Simulation summary

Crystal	Space group	Case	Functional	Remark	Result	measured
Ge3Ga2Se3Te3	R3m	-	r2SCAN+rVV10	-	formation energy -0.24 eV per atom	-
CrTi2NbN4	I-4m2	-	PET-OMat-S (machine-learned potential)	without LO-TO splitting	highest zone-center phonon 572 cm⁻¹	-
Ga5AlP2As4	Pmm2	-	HSE06@PBE	-	calculated smallest direct gap 1.916 eV	-
BaMnZnF6	P312	-	MACE-MPA-0 (machine-learned potential)	-	shear modulus (Hill average) 19.48 GPa; Young's modulus (Hill average) 52.26 GPa; elastic constant C11 89.91 GPa; elastic constant C12 49.89 GPa; elastic constant C13 39.22 GPa; elastic constant C33 67.53 GPa	-
Nb4Ta3Mo2	P-3m1	-	HSEsol+SOC	-	calculated band gap 0.00 eV	-
TiPt3	Pmmn	on the lattice of TiNi3	r2SCAN meta-GGA	doubtful: two programs disagree under PBEsol	refractive index at 589 nm 4.516; refractive index at 193 nm 1.537; extinction coefficient at 193 nm 2.845	-
CuF2	Cmce	on the lattice of AuF2	optB88-vdW	doubtful: the run may have ended in a false, metastable or unconverged electronic or spin state	largest spin moment on one atom 0.000 μB	CuF2 (P21/c): ordered moment = 0.75 μB (for Cu, at 1.9 K, by neutron diffraction, on a powder)
Li2Sn3PbTe6	C2/m	-	DFT (PBEsol)	-	formation energy -0.43 eV per atom	-